First-principles data

crystal  space group  case  method  mean atomic volume [Å³ per atom]  measured
Ta₃AsSe₂  P-62m  -  GGA-PBEsol  17  -
KBeN  I4/mmm  -  r²SCAN  19  -
BiSnSe₂  R-3m  -  r2SCAN+rVV10  27  -
CrGeTaN₄  P4₁22  -  r²SCAN  11  -
Zn₃Ga₄P₆  C222  -  HSE  20  -
SrY₂H₄O₂  I4/mmm  -  r²SCAN  14  -
Ti₃Ru₃P₂S  P-6  -  r2SCAN+rVV10  14  -
LaRh₃Ga₂  P6/mmm  -  r²SCAN  17  -
W3C2  R-3c  -  r²SCAN  12  -
zirconium silicon selenide (ZrSiSe)  P4/nmm  -  r²SCAN  19  volume 18.30 Å³/atom (diffraction)
PbSnGeTe₃  P3m1  -  r2SCAN+rVV10  31  -
Cs₂HgGeTe₄  Fddd  -  r2SCAN+rVV10  42  -
Zn5Ga  P-6m2  -  r²SCAN  15  -
Sr₂OsC₂  Pnma  -  GGA-PBEsol  20  -
PbSn₂GeTe₄  Pm  -  r2SCAN+rVV10  32  -
Mg₃GeTe  P3m1  -  r2SCAN+rVV10  25  -
RaRuO₄  Pnma  -  r²SCAN  17  -
Rb₃Ba₂WReSiO₁₂  P-1  -  r2SCAN0  20  -
Rh₈Zn₃Si₅  Pm  -  r²SCAN  14  -
Hf₂BBi  P6₃/mmc  -  r2SCAN+rVV10  19  -
Ba₆PdTi₂O₁₁  Immm  -  r2SCAN+rVV10  16  -
MgMn₂Se₂S  P3m1  -  r²SCAN  24  -
HgMoAsPSe₂  P3m1  spin-unpolarized  r2SCAN+rVV10  23  -
PdAu₂Be₃  Cmcm  -  r²SCAN  12  -